{"formula": "SiP2O7", "sg": "P63/m", "case": "(10-10) surface, ending in 2 O (out of P2O3) over P2O (out of P2O3) and 2 O, from the bulk band edges", "xc": "HSE", "electron affinity [eV]": 4.59}
{"formula": "GeS", "sg": "P4/nmm", "case": "(103) slab, S termination above Ge, from the bulk band edges", "xc": "r2SCAN+rVV10", "electron affinity [eV]": 3.85, "experiment": "GeS (Pnma): electron affinity 4.11 eV (photoemission ionisation energy minus band gap)"}
{"formula": "CH3NH3AsO2·H2O", "sg": "P21", "case": "(101) slab, H (out of HN) termination above O, a half layer of H, 2 H, O, 2 H, HN and C, from the bulk band edges", "xc": "HSE", "electron affinity [eV]": 0.04}
{"formula": "LaMnSbO", "sg": "P4/nmm", "case": "(101) slab, Sb termination above MnO, from the bulk band edges", "xc": "r²SCAN", "electron affinity [eV]": 3.86}
{"formula": "Ba2SrO3", "sg": "Immm", "case": "(001) slab, a half layer of SrO termination above O, from the bulk band edges", "xc": "HSE", "electron affinity [eV]": 0.56}
{"formula": "Zn2Ge3O8", "sg": "C2/m", "case": "(111) surface, ending in O over GeO, from the bulk band edges", "xc": "r²SCAN", "electron affinity [eV]": 4.53}
{"formula": "NaBeB3O6", "sg": "Pna21", "case": "(110) slab, O termination above Na, from the bulk band edges", "xc": "HSE", "electron affinity [eV]": 1.51}
{"formula": "AgRuF6", "sg": "R-3", "case": "(10-14) slab, F termination above F, from the bulk band edges", "xc": "HSE", "electron affinity [eV]": 6.70}
{"formula": "Ba2Si", "sg": "Pnma", "case": "(001) slab, Ba termination above Si, from the bulk band edges", "xc": "r²SCAN", "electron affinity [eV]": 1.72}
{"formula": "Sb4(P2Se6)3", "sg": "P21/c", "case": "(10-4) slab, Se termination above Se and Se, from the bulk band edges", "xc": "r2SCAN+rVV10", "electron affinity [eV]": 4.26}
{"formula": "ordered ZnGeAs0.5P1.5", "sg": "C2", "case": "(11-1) slab, ZnGeAsP termination above ZnGeP2, from the bulk band edges", "xc": "r²SCAN", "electron affinity [eV]": 3.89}
{"formula": "AuRhS2", "sg": "R-3m", "case": "(01-15) surface, ending in half a plane of Au over S, from the bulk band edges", "xc": "HSE", "electron affinity [eV]": 4.47}
{"formula": "CsP7", "sg": "Pbcm", "case": "(010) slab, P termination above 2 P, from the bulk band edges", "xc": "r2SCAN+rVV10", "electron affinity [eV]": 3.42}
{"formula": "Bi3AsS6", "sg": "P21/m", "case": "(001) surface, ending in S over Bi and S, from the bulk band edges", "xc": "HSE", "electron affinity [eV]": 4.66}
{"formula": "Sb2O(SO4)2", "sg": "P41212", "case": "(001) slab, O termination above SbO, from the bulk band edges", "xc": "r²SCAN", "electron affinity [eV]": 2.37}
{"formula": "Zn4MnTe5", "sg": "Cm", "case": "(11-4) surface, ending in Zn4MnTe5 over Zn4MnTe5, from the bulk band edges", "xc": "r2SCAN+rVV10", "electron affinity [eV]": 3.52}
{"formula": "orthorhombic Sb2Se3", "sg": "Pnma", "case": "(001) surface, ending in Se over Sb, from the bulk band edges", "xc": "r2SCAN+rVV10", "electron affinity [eV]": 4.54, "experiment": "Sb2Se3 (Pnma): electron affinity 4.15 eV"}
{"formula": "α-BaB2O4", "case": "(10-110) slab, O termination above BO, from the bulk band edges", "xc": "HSE", "electron affinity [eV]": 1.04}
{"formula": "La4Al2O9", "sg": "P21/c", "case": "(001) slab, 2 O termination above La, La, O, a half layer of O and Al, from the bulk band edges", "xc": "r²SCAN", "electron affinity [eV]": 0.71}
{"formula": "ordered Rb0.5Li0.5F", "sg": "C2/c", "case": "(110) slab, LiF termination above RbF, from the bulk band edges", "xc": "r²SCAN", "electron affinity [eV]": 0.39}
{"formula": "ordered Mg0.25Hg0.75S", "sg": "P-43m", "case": "(110) slab, Hg2S2 termination above MgHgS2, from the bulk band edges", "xc": "r2SCAN+rVV10", "electron affinity [eV]": 5.49}
{"formula": "Ba2In2O5", "sg": "C2/c", "case": "(10-1) surface, ending in In2O3 over Ba2O2, from the bulk band edges", "xc": "HSE", "electron affinity [eV]": 4.13}
{"formula": "AgB2S4O16", "sg": "P-1", "case": "(110) slab, O termination above a half layer of O, S (out of SO), O (out of SO), a half layer of O, O, B, S, O and O, from the bulk band edges", "xc": "HSE", "electron affinity [eV]": 7.93}
{"formula": "BeZnSn2As4", "sg": "I-42m", "case": "(110) slab, a half layer of As termination above 2 Sn, from the bulk band edges", "xc": "HSE", "electron affinity [eV]": 4.10}
{"formula": "BaCuO2", "sg": "Cmcm", "case": "(010) slab, Ba termination above 2 O, from the bulk band edges", "xc": "r²SCAN", "electron affinity [eV]": 1.59}
{"formula": "ordered Mg0.25Cd0.5Zn0.25Te", "sg": "I-4", "case": "(110) slab, Te termination above MgCd, from the bulk band edges", "xc": "HSE", "electron affinity [eV]": 3.69}
{"formula": "Ca4PdO6", "sg": "R-3c", "case": "(01-12) slab, a half layer of Ca termination above O, from the bulk band edges", "xc": "HSE", "electron affinity [eV]": 0.01}
{"formula": "Ba2SiS4", "sg": "Pnma", "case": "(010) slab, a half layer of S termination above Ba2SiS2, from the bulk band edges", "xc": "r2SCAN+rVV10", "electron affinity [eV]": 2.39}
{"formula": "Rb4Fe2O5", "sg": "C2/c", "case": "(10-1) surface, ending in Rb over half a plane of O and Rb2Fe2O3, from the bulk band edges", "xc": "r2SCAN+U", "electron affinity [eV]": 0.46}
{"formula": "Ca2HfSnN4", "sg": "P2/m", "case": "(31-1) slab, N (out of Ca2HfSnN4) termination above Ca2HfSnN3 (out of Ca2HfSnN4) and Ca2HfSnN4, from the bulk band edges", "xc": "HSE", "electron affinity [eV]": 2.09}
{"formula": "Np(P2S6)2", "sg": "I41/a", "case": "(110) surface, ending in S over 2 S, S, P, P and S, from the bulk band edges", "xc": "HSE", "electron affinity [eV]": 4.88}
{"formula": "X1-La2SiO5", "case": "(10-1) slab, O termination above 2 O, from the bulk band edges", "xc": "r²SCAN", "electron affinity [eV]": 1.11}